Computed values

Crystal; Space group; Case; Theory; Remark; Result; lab value
MoSnS4; -; sheet; DFT (PBE); -; D(E) averaged from about 0.2 eV below to about 0.2 eV above EF 0.409 states/eV per atom; -
rhombohedral ordered Ga0.2Al0.8As; R3m, No. 160; under biaxial strain of +1% in the (11-20) plane; GFN1-xTB (tight binding); -; cell volume per atom 22.4 A^3/atom; -
cubic strontium titanium oxide; Pm-3m, No. 221; under uniaxial strain of +2.4% in the [110] direction; DFT (r2SCAN); -; computed band gap 2.31 eV; unstrained SrTiO3 (Pm-3m): band gap 3.2 eV (powder, photoelectrochemical photocurrent spectrum)
monoclinic ordered MgGe0.5Si0.5N2; P2_1, No. 4; under biaxial strain of -0.5% in the (010) plane; DFT (PBEsol); -; cell volume per atom 11.1 A^3/atom; -
L10 NiFe; -; under biaxial strain of +2% in the (001) plane; DFT (r2SCAN); -; "D(E) averaged from about 0.2 eV below to about 0.2 eV above EF 0.627 states/eV per atom; Fermi velocity averaged over the Fermi surface 4.781 10⁵ m/s; spin polarization near the Fermi level -54.20 %; largest local magnetic moment (spin contribution) 2.904 μ_B"; unstrained Fe0.5Ni0.5 (alloy, Fm-3m): ordered moment 2.54 μB (single crystal, for Fe, 300 K, disordered, neutron scattering)
ordered InTe0.5Se0.5; -; 2D sheet; DFT (r2SCAN); -; "unit-cell edge length a 4.190 Å; mean NN distance 2.749 Å; vertical height h between the lowest and highest atoms 5.420 Å; minimum first-shell distance around Se 2.691 Å; longest Se–X distance (X = first-shell neighbor) 2.691 Å"; -
monoclinic MoReC2Te2; P2/m, No. 10; -; SevenNet-l3i5 (machine-learned potential); doubtful: it relaxed to a cell whose proportions differ from the given one's by over 8%; enthalpy of formation 0.71 eV atom⁻¹; -
hexagonal ordered Ta0.5Nb0.5C; P-6m2, No. 187; -; MACE-MPA-0 (machine-learned potential); without LO-TO splitting; ω_max(Γ) 479 1/cm; -
cubic Eu3GaO; Pm-3m, No. 221; -; DFT (PBE); -; enthalpy of formation -1.34 eV atom⁻¹; -
cubic LaTiO3; Pm-3m; +2.4% biaxial strain in the (001) plane, other dimensions held; DFT (r2SCAN); -; "D(E) averaged from about 0.2 eV below to about 0.2 eV above EF 0.439 states/eV per atom; strain-induced change in total energy 17.69 meV atom⁻¹; mean in-plane normal stress in the tension-positive convention 9.571 GPa"; -
hexagonal close-packed ruthenium metal; -; at 4 gigapascals; DFT (PBE); -; cell volume per atom 13.6 A^3/atom; Ru (P63/mmc) at ambient pressure: volume 13.55 Å³/atom (diffraction)
monoclinic RuCoIr2Si8; P2/m, No. 10; -; DFT (PBEsol); -; D(E) averaged from about 0.4 eV below to about 0.4 eV above EF 0.436 states/eV per atom; -
monoclinic TaWMo2; P2/m, No. 10; -; DFT (PBE); -; "D(E) averaged from about 0.2 eV below to about 0.2 eV above EF 0.421 states/eV per atom; Fermi velocity averaged over the Fermi surface 7.356 10⁵ m/s; shear modulus (VRH average) 112.3 GPa; Young's modulus (Voigt–Reuss–Hill average) 293.8 GPa; Poisson's ratio (Voigt–Reuss–Hill average) 0.308; longitudinal sound velocity vl (polycrystalline) 5.366 km/s"; -
GeTiO4; Cmmm; -; PW91; -; CBM effective mass 0.56 mₑ; -
orthorhombic ordered Si0.5Ge0.5; Pmm2, No. 25; -; PET-MAD-S 1.6 (machine-learned potential); -; cell volume per atom 21.4 A^3/atom; -
tetragonal CrHfCN; P4/mmm, No. 123; -; WC; -; net spin moment 0.56 μ_B/atom; -